| compound | symmetry | case | experiment | functional | remark | work function [eV] |
|---|---|---|---|---|---|---|
| Heusler LiPd₂Ga(110) surface | - | 10.5-Å-thick slab | - | PBE | - | 4.16 |
| N2 Ru1 Zr1(112̄0) surface | R3̄m, rhombohedral | 8.3-Å-thick slab | - | PBE | - | 3.95 |
| P1 Pb1 S1 Y1(110) surface | P4/mmm, tetragonal | 11.6-Å-thick slab | - | PBE | doubtful | 3.26 |
| Ge2 La1 Mn2(101) surface | I4/mmm, tetragonal | 3.8-Å-thick slab | - | PBE | - | 4.47 |
| BaCu2As2 | - | (101) film, about 8 Å thick (on the ordered crystal's own axes) | - | optB88-vdW | - | 4.61 |
| Si2CGe | R3m | (11-20) surface, 6.8 Å film | - | r2SCAN | - | 4.61 |
| ScAg2 | - | (001) film, about 14 Å thick, with Cu for the outermost Ag | - | PBE | - | 4.60 |
| δ-WN(112̄0) surface | - | 7.1-Å-thick slab | WN (phase not stated): work function 5 eV | PBE | - | 4.25 |
| Co1 Cu3 Ni2(110) surface | Pmmm, orthorhombic | 8.2-Å-thick slab | - | PBEsol | - | 5.00 |
| Ge1 P2 Si1 | - | Se_P defect (site 5 of 6) in a sheet, 16.7% Se doping | - | PBEsol | doubtful | 4.16 |
| Li4 Mg1(100) surface | C2/m, monoclinic | 20.5-Å-thick slab | - | PBEsol | - | 3.08 |
| VTaC2 | R-3m | (10-10) surface, 4.4 Å film | - | PBEsol | - | 4.12 |
| Co1 Hf1 Ni1 Si2(100) surface | I4̄m2, tetragonal | 3.7-Å-thick slab | - | r2SCAN | doubtful: the cells may differ in a second way, such as a distortion that only some of them made, so their differences needn't come from the stated change | 4.40 |
| Nb1 Se2 | - | V_Se (q = 0) defect in a sheet, calculated in a cell of 36 atoms | - | PBEsol | - | 5.39 |
| Cu1 O2 Zn1 | - | (110)-oriented slab, approximately 8 Å in thickness, {110}-oriented in the parent tetragonal frame, lead in place of the outermost copper | - | PBEsol | - | 4.54 |
| Bi2 O1 Sr4(100) surface | I4/mmm, tetragonal | 12.6-Å-thick slab | - | PBE | - | 2.93 |
| AgCu2Al3 | P2/m | (110) surface, 9.5 Å film | - | LDA | - | 4.52 |
| Li | - | (0001)-oriented slab, approx. thickness 10 Å, Ag instead of the outermost Li | - | LDA | - | 4.35 |
| Fe1 S1 | - | Au_Fe defect in a sheet, 5.56% Au doping | - | PBE | - | 4.79 |
| B4 Nb2 Sc1 V1(010) surface | Amm2, orthorhombic | 8.3-Å-thick slab | - | PBEsol | - | 3.84 |
| kotulskite (PdTe) | P6₃/mmc, hexagonal | (112̄0) face, 6.3-Å-thick slab | - | LDA | - | 5.03 |
| In | - | (110)-oriented slab, approx. thickness 10 Å, Au instead of the outermost In | - | PBEsol | - | 4.74 |
| Ti(110) surface | Fm3̄m, cubic | 17.2-Å-thick slab | Ti (P63/mmc): work function 4.33 eV | PBE | - | 3.07 |
| Ge2 Ni1 Pd1(100) surface | Pmn2₁, orthorhombic | 7.0-Å-thick slab | - | PBE | - | 4.37 |